Computed values

With r2SCAN+SOC, we obtain for HfTaNb (space group Imma) a formation energy of 0.06 eV per atom.
With LDA, we obtain for hexagonal Ti (space group P6/mmm) a mean Fermi velocity ⟨vF⟩ of 2.438 10⁵ m/s.
With vdW-DF, we obtain for tetragonal LaIr₂In₂ (space group I4/mmm) an electronic DOS in a window of about ±0.2 eV centered on the Fermi energy of 0.548 states/eV per atom.
With OFR2, we obtain for cubic BaLaSn₂O₆ (space group Fm-3m) a theoretical VBM–CBM gap of 0.00 eV.
Calculations on α-WSnO₄ (+1.5% isotropic strain within the (001) plane) with GGA-PBEsol yield an E_strain of 2.832 meV/atom and an average in-plane stress (tensile positive) of 2.146 GPa.
Calculations on zinc-blende ZnSe with LDA yield a theoretical VBM–CBM gap of 1.28 eV. In experiments on it, the band gap is 2.58 eV (298 K).
Calculations on hexagonal KAlSi (space group P6₃/mmc) with LDA yield an elastic stiffness coefficient c33 of 43.25 GPa, an elastic stiffness coefficient c44 of 14.78 GPa, a νH of 0.217, an aggregate compressional wave velocity VP of 6.072 km s⁻¹, a vt (polycrystal) of 3.651 km s⁻¹ and an elastic Debye temperature θD of 402.8 K.
With HSE06, we obtain for monoclinic ordered BaIn₀.₅Ga₁.₅ (space group Cm) an electronic DOS in a window of about ±0.2 eV centered on the Fermi energy of 0.125 states/eV per atom.
With HSE06, we obtain for SrPtO3 (space group P63mc) (on the lattice of SrNiO3) a theoretical lowest direct bandgap of 2.197 eV.
With LDA, we obtain for rhombohedral Zr₂AlN (space group R-3m) (at the lattice parameters of Ti₂AlN) an electronic DOS in a window of about ±0.2 eV centered on the Fermi energy of 0.293 states/eV per atom and a mean Fermi velocity ⟨vF⟩ of 5.091 10⁵ m/s.
Calculations on hexagonal NbS (space group P-6m2) (-2% isotropic strain within the (10-10) plane) with GGA-PBEsol (remark: without LO-TO splitting) yield a highest optical phonon frequency at Γ of 393 1/cm.
With GGA-PBEsol, we obtain for orthorhombic Zr₂MoSi₆ (space group C222) a ρ(300 K) of 20.5 μΩ-cm.
Calculations on YNiAuZn (space group R3m) with HSE06 yield an electronic DOS in a window of about ±0.2 eV centered on the Fermi energy of 0.454 states/eV per atom and a mean Fermi velocity ⟨vF⟩ of 6.559 10⁵ m/s.
Calculations on tetragonal KTaF₆ (space group P4₂/mcm) with r²SCAN yield a ρ of 4.138 g/cm3, a mean nearest-neighbour distance of 1.994 Å, an a-axis lattice constant of 5.264 Å, a lattice constant c of 9.674 Å and an average of the 4 shortest interatomic distances from the K site of 2.602 Å.
Calculations on Ga4SiO4 (space group I-4) with SevenNet-l3i5 (machine-learned potential) yield a frequency of the lowest Γ-point optical mode (negative values denote imaginary frequencies) of 105.8 1/cm.
With HSE06, we obtain for rhombohedral Sr₆Ca₂N₄Se (space group R3m) (+1.6% isotropic strain within the (0001) plane) (remark: without LO-TO splitting) a highest optical phonon frequency at Γ of 430 1/cm.
With GGA-PBEsol, we obtain for monoclinic KMgCuSe₂ (space group P2/c) a frequency of the lowest Γ-point optical mode (negative values denote imaginary frequencies) of -49.21 1/cm, an average high-frequency dielectric constant of 5.028 and a directionally averaged long-wavelength refractive index of 2.242.
With GGA-PBEsol, we obtain for rhombohedral KNa₂Au₃P₂ (space group R-3m) (remark: doubtful: the gap is so narrow that the bands may be inverted) a hole conductivity effective mass (directional harmonic mean) of 0.154 m_e.
With HSE06, we obtain for orthorhombic ordered Ba₀.₂₅Sr₀.₅Ca₀.₂₅Se (space group Cmmm) (+1.5% isotropic strain within the (010) plane) a theoretical VBM–CBM gap of 2.95 eV.
With r²SCAN, we obtain for orthorhombic Mg₃Hf₂TiIr₃Ga₃ (space group Imm2) a maximum zone-centre vibrational frequency of the computational cell of 359.6 1/cm and an energy relative to the composition-weighted average of MgTiIrGa and MgHfIrGa in their F-43m forms of -0.543 meV/atom.
Calculations on hexagonal Mo₂Al (space group P6₃/mmc) with HSE06 yield a theoretical VBM–CBM gap of 0.00 eV.
Calculations on NiAs-type MgSe (space group P63/mmc) (+2% biaxial strain in the (0001) plane) with vdW-DF-C09 yield an E_strain of 7.142 meV/atom and an average in-plane stress (tensile positive) of 2.712 GPa.
Calculations on wurtzite GaP (space group P63mc) (+1.6% uniaxial strain along [11-20], other dimensions held) with HSE06 yield a theoretical lowest direct bandgap of 2.024 eV. In the lab, GaP (wurtzite, P63mc) shows a band gap of 2.13 eV (nanostructure, 4 K).
With GGA-PBEsol, we obtain for orthorhombic In₂HfO₅ (space group Cmcm) a vt (polycrystal) of 2.683 km s⁻¹ and an elastic Debye temperature θD of 370.5 K.